DFT (r2SCAN) run on B3As2Sb in P3m1, biaxial ε∥ = -2.25%, (10-10) plane finished: lowest optical phonon at the zone centre (negative if imaginary) = 101.0 cm⁻¹, mean lattice thermal conductivity at 300 K = 355.0 W/(m K), lattice thermal conductivity across the c axis at 300 K = 428.3 W/(m K), lattice thermal conductivity along the c axis at 300 K = 208.3 W/(m K), mean lattice thermal conductivity at 300 K with a single isotope of each element = 425.1 W/(m K)
PET-MAD-S 1.6 (machine-learned potential) run on zinc-blende GaN in F-43m finished: mean lattice thermal conductivity at 300 K = 222.0 W/(m K), mean lattice thermal conductivity at 300 K with a single isotope of each element = 317.9 W/(m K); vs observed: GaN (P63mc): thermal conductivity = 2 W/(cm K) (300 K)
BLYP run on CuAl2-type Zr2Ni finished: density of states within about 0.4 eV of the Fermi level = 1.144 states/eV per atom
DFT (LDA) run on LaO in Fm-3m finished: volume = 16 Å³ per atom
hybrid DFT (HSE06) run on InSb2GaAlAs5 in Cm finished: formation energy = -0.1 eV per atom
hybrid DFT (HSE06) run on NiGaF6 in R-3 (remark: doubtful: a missing or small moment may come from starting with too little spin, or none) finished: magnetic moment = 0.1 μB per atom
AM05 run on ordered Mg0.5Cd0.5S0.5Se0.5 in P3m1, +3% biaxial (0001) strain at constant perpendicular cell length finished: energy relative to the unstrained cell = 16.02 meV/atom, mean in-plane stress, positive in tension = 3.154 GPa
DFT (r2SCAN) run on GeC in R-3m (remark: without LO-TO splitting) finished: highest zone-center phonon = 930 cm⁻¹
hybrid DFT (HSE06) run on GePb5C2 in P3m1 finished: theoretical band gap = 0.0 eV
hybrid DFT (HSE06) run on ZrO2 in C2/m finished: theoretical band gap = 6.1 eV; vs observed: ZrO2 (phase not stated): band gap = 5.8 eV
DFT (PBEsol) run on Ba2RuTlO6 in Fm-3m, lattice fixed to that of Ba2RuAlO6 finished: lowest optical phonon at the zone centre (negative if imaginary) = -147.6 cm⁻¹
PET-OMAD-S (machine-learned potential) run on ordered Sn0.5Ge0.5As in I-42d (remark: doubtful: it relaxed to a cell whose proportions differ from the given one's by over 8%) finished: lowest optical phonon at the zone centre (negative if imaginary) = 41.19 cm⁻¹
r2SCAN0+SOC run on SrAu2SiS3Se in P1 finished: theoretical band gap = 2.5 eV
DFT (PBEsol) run on ordered Ge0.5Sn0.5S0.5Se0.5 in Cm finished: transverse speed of sound in a polycrystal = 1.992 km/s, elastic Debye temperature = 231.6 K
PET-OMat-S (machine-learned potential) run on MgSiO3 in R3c, at 4.5 GPa finished: volume = 8 Å³ per atom; vs observed: MgSiO3 (Pbca) at ambient pressure: volume = 10.41 Å³/atom (diffraction)
PET-OMAD-S (machine-learned potential) run on TiNbZn2 in P4/mmm finished: volume = 15 Å³ per atom